First-principles data

[PBE] L10 FePt (P4/mmm): net spin moment = 1.64 μB/atom [measured: net moment = 1.7 μB/atom]
[LDA] L12-ordered PtFe₃: net spin moment = 1.83 μB/atom [measured: saturation moment per atom = 2.24 μB (Cu3Au type, 0 K, ordered state)]
[PBE] MnPtS2 (P-3m1) (remark: not the ground state): net spin moment = 0.00 μB/atom
[PBEsol] TbYAl₄ (#191), -2.4% biaxial strain parallel to (11-20): net spin moment = 1.00 μB/atom
[optB86b-vdW] L12 Ni₃Fe (#221): net spin moment = 1.17 μB/atom [measured: saturation moment per atom = 1.2 μB (Cu3Au type, 0 K, ordered state)]
[PBE] TiNb3Co4 (P4/mmm), -2% biaxial strain in the (001) plane: net spin moment = 0.74 μB/atom
[PBEsol] Ni₃SO₆ (#146), in the unit cell of Ni₃SeO₆: net spin moment = 0.60 μB/atom
[LDA] CsMnF₃ (#221), in the unit cell of CsTiF₃: net spin moment = 1.00 μB/atom
[PBE+U] Y₂MnFeO₆ (#14): net spin moment = 0.10 μB/atom
[PW91] CoFeNi (#156): net spin moment = 1.57 μB/atom [measured: Fe0.333Co0.333Ni0.333 (alloy, Fm-3m): saturation moment per atom = 1.702 μB (5 K, SQUID magnetometry)]
[BLYP] MnB2 (P6/mmm) (remark: not the ground state): net spin moment = 0.63 μB/atom [measured: saturation moment per atom = 0.0833 μB (AlB2 type, bulk magnetic measurements)]
[PBEsol] WVS₂Se₂ (#187): net spin moment = 0.10 μB/atom